| Crystal | Symmetry | Case | Functional | Remark | Result | experiment |
|---|---|---|---|---|---|---|
| HgZn3S4 | P-43m | Cl substituting for S, 6.25% Cl | r²SCAN+SOC | - | theoretical widest gap in the density of states around EF 1.661 eV; theoretical HOMO-LUMO gap 0.000 eV | - |
| InScO3 | No. 146 | neutral oxygen monovacancy (V_O) (site 2 of 2), supercell size: 40 atoms | r²SCAN+rVV10 | - | theoretical widest gap in the density of states around EF 2.777 eV; theoretical HOMO-LUMO gap 2.777 eV | - |
| chalcopyrite CdGeP2 | - | cobalt replacing germanium (Co_Ge), 1 out of 8 | DD-RSH-CAM | doubtful | theoretical widest gap in the density of states around EF 0.916 eV; theoretical HOMO-LUMO gap 0.000 eV | undoped CdGeP2 (chalcopyrite, I-42d): band gap 1.72 eV |
| BiCdS2Cl | No. 12 | tellurium replacing chlorine (Te_Cl), 1 out of 6 | GW (G0W0@r²SCAN) | doubtful | theoretical widest gap in the density of states around EF 1.141 eV | - |
| Ti3Sr2BaO9 | No. 164 | neutral titanium monovacancy (V_Ti) (site 1 of 2), supercell size: 30 atoms | r2SCAN meta-GGA | - | theoretical widest gap in the density of states around EF 1.265 eV; theoretical HOMO-LUMO gap 0.000 eV | - |
| Sr3MnN3 | Cmcm | - | PBEsol0 | - | theoretical widest gap in the density of states around EF 2.040 eV; theoretical HOMO-LUMO gap 2.040 eV; highest spin moment of any atom 1.876 μ_B | - |
| Ti2PbO5 | No. 59 | neutral titanium monovacancy (V_Ti), supercell size: 32 atoms | B1WC | - | theoretical widest gap in the density of states around EF 1.715 eV; theoretical HOMO-LUMO gap 1.715 eV | - |
| Na2CsSbSe4 | No. 121 | arsenic replacing selenium (As_Se), 1 out of 16 | r2SCAN meta-GGA | - | theoretical widest gap in the density of states around EF 0.730 eV; theoretical HOMO-LUMO gap 0.730 eV | - |
| Mn2MgO4 | No. 70 | platinum replacing manganese (Pt_Mn), 1 out of 8 | GW (G0W0@r²SCAN) | - | theoretical widest gap in the density of states around EF 2.292 eV; theoretical HOMO-LUMO gap 2.292 eV | - |
| kesterite ZnCu2GeS4 | No. 82 | iridium replacing germanium (Ir_Ge), 1 out of 4 | HSE06 hybrid DFT | - | theoretical widest gap in the density of states around EF 0.319 eV; theoretical HOMO-LUMO gap 0.000 eV | undoped ZnCu2GeS4 (I-4): band gap 2.25 eV (single crystal, spectroscopic ellipsometry at room temperature) |
| two-layer pseudowollastonite (CaSiO3) | - | - | HSE06 hybrid DFT | - | theoretical widest gap in the density of states around EF 6.541 eV; theoretical HOMO-LUMO gap 6.541 eV | - |
| ordered Cd0.875Zn0.125S0.25Se0.75 | No. 6 | neutral sulfur monovacancy (V_S) (next to 4 Cd), supercell size: 32 atoms | HSE06 hybrid DFT | - | theoretical widest gap in the density of states around EF 1.822 eV; theoretical HOMO-LUMO gap 1.822 eV | - |
| In6TeS2Se3 | No. 8 | neutral indium monovacancy (V_In) (site 2 of 6), supercell size: 36 atoms | HSE06+D3(BJ) | - | theoretical widest gap in the density of states around EF 1.482 eV; theoretical HOMO-LUMO gap 0.000 eV | - |
| CsPbCO3F | P-6m2 | Tl substituting for Pb, 1 in 6 | HSE06 hybrid DFT | doubtful: the cell's symmetry or starting geometry may have kept it from a lower structure | theoretical widest gap in the density of states around EF 3.735 eV; theoretical HOMO-LUMO gap 0.000 eV | undoped CsPbCO3F (P-6m2): band gap 4.1 eV (experimental value quoted from Tran et al. 2014) |
| CrInBF6 | No. 1 | oxygen replacing fluorine (O_F) (site 4 of 6), 16.7% O-doped | HSE06 hybrid DFT | - | theoretical widest gap in the density of states around EF 2.222 eV; theoretical HOMO-LUMO gap 2.222 eV; net spin magnetisation per cell 3 μ_B; highest spin moment of any atom 3.124 μ_B | - |
| CaKBr3 | No. 148 | neutral calcium monovacancy (V_Ca), supercell size: 30 atoms | r2SCAN meta-GGA | - | theoretical widest gap in the density of states around EF 4.910 eV; theoretical HOMO-LUMO gap 0.000 eV | - |
| ordered HfSn0.5Ge0.5O4 | No. 10 | neutral interstitial hydrogen (H_i), supercell size: 24 atoms | HLE17 | - | theoretical widest gap in the density of states around EF 2.557 eV; theoretical HOMO-LUMO gap 0.000 eV | - |
| AlGa2BP4 | No. 156 | sulfur replacing phosphorus (S_P) (next to 1 Al and 3 Ga), 1 out of 16 | HSE06 hybrid DFT | doubtful: the k-mesh, or the interpolation on it, may be too coarse | theoretical widest gap in the density of states around EF 1.388 eV | - |
| Na2SiTeO6 | No. 146 | neutral silicon on the tellurium site (Si_Te), supercell size: 40 atoms | HSE06 hybrid DFT | - | theoretical widest gap in the density of states around EF 2.933 eV; theoretical HOMO-LUMO gap 2.933 eV; net spin magnetisation per cell 2 μ_B; highest spin moment of any atom 0.489 μ_B | - |
| AlNaH4 | No. 88 | neutral hydrogen monovacancy (V_H), supercell size: 60 atoms | DD-RSH-CAM | doubtful | theoretical widest gap in the density of states around EF 3.309 eV | - |
| B1 PbSe | - | nickel replacing lead (Ni_Pb), 1 out of 16 | HSE06 hybrid DFT | - | theoretical widest gap in the density of states around EF 0.816 eV; theoretical HOMO-LUMO gap 0.816 eV; net spin magnetisation per cell 2 μ_B; highest spin moment of any atom 1.558 μ_B | undoped PbSe (Fm-3m): band gap 0.26 eV (295 K, optical absorption edge) |
| Ta2GeO6 | No. 9 | tin replacing germanium (Sn_Ge), 1 out of 4 | GGA-PBEsol | - | theoretical widest gap in the density of states around EF 2.332 eV; theoretical HOMO-LUMO gap 2.332 eV | - |
| Al3GaIn2Sb6 | No. 1 | neutral indium monovacancy (V_In), supercell size: 36 atoms | HSE06 hybrid DFT | - | theoretical widest gap in the density of states around EF 0.959 eV; theoretical HOMO-LUMO gap 0.000 eV | - |
| AgMgCsSe2 | No. 12 | - | revPBE0 | - | theoretical widest gap in the density of states around EF 3.943 eV; theoretical HOMO-LUMO gap 3.943 eV | - |
| BiAlCd2O6 | No. 146 | zinc replacing cadmium (Zn_Cd) (site 2 of 2), 1 out of 8 | DD-r²SCANH | doubtful | theoretical widest gap in the density of states around EF 2.853 eV | - |
| Zn4P6N12Se | No. 217 | carbon replacing nitrogen (C_N), 1 out of 24 | HLE16 | - | theoretical widest gap in the density of states around EF 2.857 eV; theoretical HOMO-LUMO gap 1.985 eV | - |
| 2H-WTe2 | No. 194 | - | HSE06 hybrid DFT | - | theoretical widest gap in the density of states around EF 1.240 eV; theoretical HOMO-LUMO gap 1.240 eV | WTe2 (1T', 6-layer polytype): band gap 0.06 eV (quantum spin Hall monolayer on bilayer graphene/6H-SiC, ARPES) |
| K2TlAsCl6 | R3 | - | GGA-PBEsol | - | theoretical widest gap in the density of states around EF 2.036 eV; theoretical HOMO-LUMO gap 2.036 eV | - |
| PtS2 | - | 2D form | HSEsol | - | theoretical widest gap in the density of states around EF 2.638 eV; theoretical HOMO-LUMO gap 2.638 eV | - |
| CdTe | - | strontium replacing cadmium (Sr_Cd), 1 out of 16 | DD-RSH-CAM | - | theoretical widest gap in the density of states around EF 1.952 eV; theoretical HOMO-LUMO gap 1.952 eV | undoped CdTe (F-43m): band gap 1.44 eV |
| Rb3ZnH5 | I4/mcm | - | evGW@r²SCAN | - | theoretical widest gap in the density of states around EF 6.450 eV; theoretical HOMO-LUMO gap 6.450 eV | - |
| Zn3Hg3S4Se2 | No. 25 | lithium replacing zinc (Li_Zn) (site 3 of 3), 1 out of 6 | DFT-LDA | - | theoretical widest gap in the density of states around EF 0.488 eV; theoretical HOMO-LUMO gap 0.000 eV | - |